Simulation summary

B$_3$In$_3$N$_5$P [P3m1, #156] by rev-vdW-DF2 → volume 11.4 Å³/atom
CoCuNb$_2$Sn$_2$ [P3m1, #156], uniaxial strain ∥ [1$\bar{1}$00]: +4.5% by DFT-PBEsol → volume 16.2 Å³/atom
Mn$_2$PdZn [P4/mmm, #123] by DFT-PBE (remark: not the ground state) → volume 14.7 Å³/atom
CrN$_2$Nb [P4/mmm, #123], (001)-layered antiferromagnetic order by DFT-PBEsol → volume 9.6 Å³/atom
N$_3$TaZr$_2$ [I4/mmm, #139], uniaxial strain ∥ [100]: +4.5% by DFT-PBEsol → volume 11.5 Å³/atom
ordered Hf$_{0.75}$Ti$_{0.25}$N [Pm$\bar{3}$m, #221] by PET-OMat-S (machine-learned potential) → volume 11.2 Å³/atom
sidorenkite (CMnNa$_3$O$_7$P), uniaxial strain ∥ [001]: +1% by DFT-PBEsol → volume 11.9 Å³/atom; vs experiment: unstrained CMnNa3O7P (P21/m): volume = 12.04 Å³/atom (diffraction)
CdNb$_2$S$_7$Zn [C2, #5], ε$_{biax}$ = +0.75% in the (001) plane by DFT-PBEsol → volume 23.3 Å³/atom
Ta2NbN3 [R32] by DFT-PBEsol → volume 10.6 Å³/atom
CoPt [Pmma, #51] by EAM (force field) → volume 12.7 Å³/atom; vs experiment: CoPt (P4/mmm): volume = 13.34 Å³/atom (diffraction)
ordered NaTa$_{0.5}$Nb$_{0.5}$O$_3$ [P4mm, #99] by DFT-PBE → volume 12.7 Å³/atom
WRe [Cmmm], +2% biaxial strain in the (100) plane by DFT-PBEsol → volume 15.4 Å³/atom
baddeleyite (O$_2$Zr), ε$_{biax}$ = +0.75% in the (001) plane by DFT-PBE → volume 12.0 Å³/atom; vs experiment: unstrained O2Zr (P21/c): volume = 11.73 Å³/atom (298 K, diffraction)
InMn$_2$Sb [P$\bar{6}$m2, #187] by SevenNet-l3i5 (machine-learned potential) → volume 19.4 Å³/atom
ordered Hf$_{0.5}$Zr$_{0.5}$O$_2$ [I4$_1$/a, #88], ε$_{biax}$ = +1.5% in the (001) plane by SevenNet-l3i5 (machine-learned potential) → volume 11.8 Å³/atom
Ga$_2$InP$_3$ [P3m1, #156] by MACE-MPA-0+D3(BJ) (machine-learned potential) → volume 22.2 Å³/atom
C$_2$Co$_3$Fe$_3$Pb$_2$ [Pmmm, #47], ε$_{biax}$ = +1.5% in the (100) plane by SevenNet-0 (machine-learned potential) → volume 12.2 Å³/atom
Cs2WI6 [Fm-3m] by MACE-MPA-0 (machine-learned potential) → volume 46.8 Å³/atom
GeSi$_3$Sn$_2$ [Imm2, #44] by PET-OMat-S (machine-learned potential) → volume 25.7 Å³/atom
zinc-blende Si$_{0.5}$Ge$_{0.5}$ [F$\bar{4}$3m, #216] by rSCAN → volume 21.4 Å³/atom
Li$_2$Se$_6$TaV [R3, #146] by PET-OMAD-S (machine-learned potential) → volume 20.3 Å³/atom
O$_3$SrZr [Pm$\bar{3}$m, #221], at 20 GPa by DFT-PBE → volume 13.1 Å³/atom; vs experiment: O3SrZr (Pnma) at ambient pressure: volume = 13.79 Å³/atom (diffraction)
ordered WTaS$_{0.5}$Se$_{3.5}$ [P3m1, #156] by rev-vdW-DF2 → volume 21.0 Å³/atom
ordered Nb$_{0.5}$Ta$_{0.5}$C [R3m, #160] by DFT-PBEsol → volume 13.8 Å³/atom
WN [Fm-3m] by SevenNet-0 (machine-learned potential) → volume 10.4 Å³/atom; vs experiment: WN (P-6m2): volume = 10.23 Å³/atom (diffraction)
ordered Ba$_{0.5}$Ca$_{0.5}$TiO$_3$ [Fm$\bar{3}$m, #225] by WC → volume 12.1 Å³/atom
Hf$_2$N$_2$O [Cc, #9] by PET-OMAD-S (machine-learned potential) → volume 12.3 Å³/atom
Ga2AsSb [Pmc21], +2% uniaxial strain along [100] by DFT-PBE → volume 27.1 Å³/atom
L12 NbRu$_3$, at 10 GPa by optB88-vdW → volume 14.5 Å³/atom
Al$_3$AsGa$_3$P$_5$ [P3m1, #156], ε$_{biax}$ = +1% in the (0001) plane by PET-OMat-S+D3(BJ) (machine-learned potential) → volume 21.0 Å³/atom
BiCuLi$_2$ [Fm$\bar{3}$m, #225] by DFT-PBEsol → volume 16.4 Å³/atom
monoclinic HfO2 [P21/c] by MACE-MPA-0 (machine-learned potential) → volume 11.8 Å³/atom; vs experiment: volume = 11.53 Å³/atom (diffraction)